DFT results

Crystal & Space group & System & Functional & Remark & Result & expt. \\
\hline
Cs2BaW2O8 & C2/c & (40-1) surface & r²SCAN & - & surface formation energy 0.24 J/m² & - \\
Pd2P3S & C2/c & wavelength: 630, thickness: 500, diameter: 5, bias: 0, gap: G0W0, bands: semilocal & G0W0@r2SCAN, with r2SCAN's spin-orbit correction & - & calculated energy gap of the photodiode's absorbing layer 1.29 eV & - \\
(0001) rhombohedral CaPb$_2$SnTe$_4$ surface & R-3m, No. 166 & - & r²SCAN & - & surface formation energy 0.26 J/m² & - \\
rock-salt silver chloride & Fm-3m, No. 225 & - & r²SCAN & - & atomic volume 21.3 A^3/atom & volume = 21.33 Å³/atom (diffraction) \\
Mn2Pd5Sn & Pbam & - & r²SCAN & - & enthalpy of formation -0.52 eV/atom & - \\
hexagonal BeW$_3$O$_7$ & P6$_3$, No. 173 & - & r2SCANh & - & atomic volume 10.2 A^3/atom & - \\
rhombohedral YBi$_2$AlO$_6$ & R3, No. 146 & - & r²SCAN & - & atomic volume 13.5 A^3/atom & - \\
rhombohedral Li$_2$Pd$_2$Be$_7$B & R3m, No. 160 & - & r²SCAN & - & enthalpy of formation -0.29 eV/atom & - \\
Cu2GeTe3 & Pnma & - & r²SCAN & - & ρ 5.81 g/cm3; energy relative to the most stable decomposition products 70 meV/atom; cohesive energy 3.14 eV/atom; total density of states (TDOS) at E$_F$ 0.02 per eV per atom & Cu2GeTe3 (tetragonal): density = 6.13 g/cm³ (X-ray density, X-ray diffraction) \\
monoclinic Cd$_3$Zn$_5$Br$_{16}$ & C2, No. 5 & - & r²SCAN & - & atomic volume 32.7 A^3/atom & - \\
rhombohedral Ba$_2$Sn$_3$O$_8$ & R-3m, No. 166 & temperature: 300 & Boltzmann equation in PET-MAD, on a structure that the potential relaxed and DFT didn't & - & mean lattice thermal conductivity κ$_L$ at room temperature (BTE, machine learning potential) 8.24 W/m-K; BTE-calculated κ$_{latt}$ in the direction of easiest heat flow at room temperature (ML interatomic potential) 9.13 W/m-K; lowest principal lattice thermal conductivity (LTC) at room temperature from a phonon BTE calculation with a machine learning potential (MLP) 6.46 W/m-K; highest-to-lowest directional ratio of lattice thermal conductivity κ$_l$ at room temperature obtained by solving the BTE with a machine learning potential (MLP) 1.41; average lattice thermal conductivity without isotope scattering at room temperature from the Boltzmann transport equation with a machine-learned interatomic potential 8.32 W/m-K; average phonon broadening relative to mode frequency at room temperature from the BTE with a machine-learning force field 1.40 % & - \\
Na3Nb3MoTe8 & P63/mmc & - & r2SCAN+rVV10 & - & calculated Kane energy E$_P$ of the lowest direct interband transition 0.00 eV & - \\
monoclinic AlZn$_2$CsTe$_4$ & P2/c & - & DD-r2SCANH with spin-orbit coupling & - & calculated band gap E$_g$ 3.42 eV & - \\
monoclinic Cu$_2$ZnGeTe$_4$ & Pc, No. 7 & temperature: 300 & Boltzmann equation in PET-MAD, on a structure that the potential relaxed and DFT didn't & - & mean lattice thermal conductivity κ$_L$ at room temperature (BTE, machine learning potential) 7.75 W/m-K; BTE-calculated κ$_{latt}$ in the direction of easiest heat flow at room temperature (ML interatomic potential) 8.33 W/m-K; lowest principal lattice thermal conductivity (LTC) at room temperature from a phonon BTE calculation with a machine learning potential (MLP) 7.44 W/m-K; highest-to-lowest directional ratio of lattice thermal conductivity κ$_l$ at room temperature obtained by solving the BTE with a machine learning potential (MLP) 1.12; average lattice thermal conductivity without isotope scattering at room temperature from the Boltzmann transport equation with a machine-learned interatomic potential 7.91 W/m-K; average phonon broadening relative to mode frequency at room temperature from the BTE with a machine-learning force field 1.22 % & Cu2ZnGeTe4 (I-4): thermal conductivity = 3.8 W/(m K) (295 K, less the electrons' part, lattice part) \\
rhombohedral Mg$_2$SeS & R3m, No. 160 & temperature: 300 & Boltzmann equation in PET-MAD, on a structure that the potential relaxed and DFT didn't & - & proportion of lattice thermal conductivity due to interband phonon tunnelling at room temperature (Boltzmann transport, machine-learned interatomic potential) 0.52 %; 4-phonon scattering normalised by total scattering for heat-transporting modes at room temperature (phonon Boltzmann equation, MLFF) 10.8 %; MFP below which phonons contribute 50% of κ$_{lat}$ at room temperature (ML potential, BTE) 74.3 nm; lattice thermal conductivity along the a axis at room temperature from the Boltzmann transport equation with a machine learning interatomic potential 23.54 W/m-K; lattice thermal conductivity along the b axis at room temperature from the Boltzmann transport equation with a machine-learning potential 23.54 W/m-K; lattice thermal conductivity along [001] at room temperature obtained by solving the BTE with MLIP force constants 15.58 W/m-K & - \\
Ca & I4/mmm & - & phonons alone in r2SCAN, at 300 K & - & electron MFP at room temperature from r²SCAN 15.7 nm & - \\
Ti2Nb3MoC6 & C2/m & (131) surface & r²SCAN & - & surface formation energy 1.55 J/m² & - \\
Co2P & Pnma & - & r2SCAN+DMFT at 600 K with a fixed double counting & with mostly assumed scattering & paramagnetic-state electron thermal conductivity at 600 K from dynamical mean-field theory 13.7 W/m-K & - \\
LiB2C2 & Pnnm & - & r²SCAN & - & enthalpy of formation -0.09 eV/atom & - \\
cubic gadolinium pyrogermanate & - & - & r2SCAN, quasi-harmonic to first order & - & mean linear thermal expansion coefficient at room temperature from r2SCAN 7.3 ppm/K; linear thermal expansivity α averaged from 300 K to 1000 K using the r2SCAN meta-GGA 8.7 ppm/K; thermodynamic Gruneisen parameter γ$_{th}$ at room temperature from the r2SCAN meta-GGA 1.64; (∂P/∂T)_V at room temperature (r2SCAN) 4.50 MPa/K & - \\
hafnon (hafnium silicate) & - & - & HSE06 & - & calculated direct band gap 7.66 eV & - \\
(10-1) triclinic SiPF$_7$ surface & P1, No. 1 & - & r2SCAN+rVV10 & - & surface formation energy 0.09 J/m² & - \\
NaCl-type holmium monosulfide & - & - & PBEsol with the coupling to phonons & - & electronic specific heat coefficient γ 3.18 mJ/(mol K²) & - \\
YBiTe3 & Fddd & - & HSE06 & - & net magnetization 0.00 Bohr magnetons per atom & - \\